| crystal | space group | case | measured | functional | remark | result |
|---|---|---|---|---|---|---|
| CGe2Si5 | Pmm2 | - | - | HSE | without LO-TO splitting | top zone-centre optical mode 599 cm-1 |
| scandium monosulfide | P-6m2 | on the lattice of ScSe | - | HSE | - | density of states within about 0.2 eV of the Fermi energy 1.213 states/eV per atom; average Fermi velocity 2.621 10⁵ m/s |
| SrBi2O6 | P-31m | at 6 GPa | - | GGA-PBEsol | without LO-TO splitting | top zone-centre optical mode 594 cm-1 |
| ordered Cs0.5Rb0.5LiZnO2 | C222 | +1% uniaxial strain along [001] | - | r²SCAN | - | a-axis length 4.980 Å; b-axis lattice constant 11.72 Å; lattice parameter c 5.039 Å; density 4.822 g/cc; mean nearest-neighbour (NN) spacing 2.234 Å; shortest bond length from Cs to its first coordination sphere 3.204 Å |
| sodium diselenide | C2/m | - | - | GGA-PBEsol | - | calculated energy gap 0.63 eV |
| In2BNP2 | Cm | - | - | HISS | - | calculated energy gap 0.83 eV |
| NaHClBr | Cm | - | - | r²SCAN | - | frequency of the lowest Γ-point optical mode (negative values denote imaginary frequencies) 72.30 cm-1; mean clamped-ion dielectric constant 2.439; zero-frequency electronic refractive index (directional average) 1.562 |
| ordered Mg0.8Zn0.2Te | I-4m2 | - | - | GGA-PBEsol | - | calculated lowest direct band-gap energy E_dir 1.907 eV |
| RbK2Cu3Cl6 | C2/m | - | - | r²SCAN | - | cell volume per atom 36.9 Å³ per atom |
| silver carbonate | P21/m | at 8 GPa | - | r²SCAN | without LO-TO splitting | top zone-centre optical mode 1565 cm-1 |
| MgCd3Te3Se | R3m | - | - | PET-OMAD-S (machine-learned potential) | - | modulus of rigidity (Hill average) 12.21 GPa; Hill-averaged Young's modulus 33.25 GPa; C11 59.30 GPa; C12 31.03 GPa; C13 28.64 GPa; C33 66.55 GPa |
| bismuth antimonate | Cm | - | BiSbO4 (C2/c): volume = 12.86 Å³/atom (293 K, diffraction) | GGA-PBEsol | - | cell volume per atom 15.1 Å³ per atom |
| Hf2W2N3 | Imm2 | - | - | OFR2 | doubtful: it includes the strain energy of another functional's geometry | formation energy -0.98 eV atom⁻¹ |
| C3Si11 | R3m | - | - | GGA-PBEsol | - | density of states within about 0.4 eV of the Fermi energy 0.191 states/eV per atom |
| VRhSn | F-43m | on the lattice of TaRhSn | - | GGA-PBEsol | - | calculated energy gap 0.36 eV |
| ScPS | P4/nmm | on the lattice of ScAsS | - | DFT-LDA | without LO-TO splitting | top zone-centre optical mode 274 cm-1 |
| TiGa2Al | I-4m2 | on the lattice of ZrGa2Al | - | PBEsol+DMFT | - | calculated energy gap 0.00 eV |
| RhCu2Ga | P4/mmm | - | - | r²SCAN | - | density of states within about 0.2 eV of the Fermi energy 0.213 states/eV per atom; average Fermi velocity 7.040 10⁵ m/s; direction-averaged Drude plasma frequency 5.004 eV; ωp (basal plane) 5.591 eV; ωp ∥ c 3.550 eV; direction-averaged resistivity scaling figure of merit (ρ0λ) 15.51 10⁻¹⁶ Ω m² |
| Fr3Cs3H2Cl4 | C2/m | - | - | GGA-PBEsol | - | frequency of the lowest Γ-point optical mode (negative values denote imaginary frequencies) 26.18 cm-1; mean clamped-ion dielectric constant 2.775; zero-frequency electronic refractive index (directional average) 1.666 |
| H3BOF4 | P-1 | - | - | DD-r²SCANH | - | calculated lowest direct band-gap energy E_dir 14.84 eV |
| SrPd2In | P63/mmc | +0.5% uniaxial strain along [11-20] | - | r²SCAN | - | density of states within about 0.2 eV of the Fermi energy 0.460 states/eV per atom; elastic strain energy 0.083 meV atom⁻¹; axial stress under uniaxial loading (tensile positive) 0.343 GPa |
| Ga2BNSb2 | Imm2 | - | - | GGA-PBEsol | - | formation energy 0.09 eV atom⁻¹ |
| SrLa2CSn | P4/mmm | - | - | GGA-PBEsol | - | density of states within about 0.4 eV of the Fermi energy 0.390 states/eV per atom; maximum zone-centre vibrational frequency of the computational cell 416.3 cm-1 |
| 9R-BaRuO3 | R-3m | -0.8% uniaxial strain along [0001] | - | WC | - | density of states within about 0.4 eV of the Fermi energy 0.602 states/eV per atom |
| IBr3 | P-1 | at 1 GPa | - | HSE06+D3 | - | frequency of the lowest Γ-point optical mode (negative values denote imaginary frequencies) 41.10 cm-1 |
| RbYS2 | R3m | - | - | HSE | - | calculated lowest direct band-gap energy E_dir 4.089 eV |
| A15 Mo3Ga | Pm-3n | - | formation enthalpy = -66.4 kJ/mol (powder, high-temperature direct synthesis calorimetry) | vdW-DF2 | doubtful: it includes the strain energy of another functional's geometry | formation energy 0.06 eV atom⁻¹ |
| hexagonal iron germanide | P6/mmm | -3.6% uniaxial strain along [1-100] | unstrained FeGe (P213): volume = 12.89 Å³/atom (diffraction) | r²SCAN+rVV10 | - | cell volume per atom 14.3 Å³ per atom |
| ordered Zn0.5Cd0.5AlCl4 | P1 | - | - | SevenNet-l3i5+D3(BJ) (machine-learned potential) | - | formation energy -1.38 eV atom⁻¹ |
| Ir4PdAuZn6 | I4/mmm | +1% uniaxial strain along [001] | - | r²SCAN | - | mean ε_trans -0.376 % |
| Ag2SnPbBr6 | Cm | +2% biaxial strain in the (001) plane, other dimensions held | - | B1WC | - | calculated lowest direct band-gap energy E_dir 3.753 eV |
| CdSiP2 | I-42d | -1% biaxial strain in the (100) plane | - | GGA-PBEsol | doubtful | static dielectric constant 13.3 |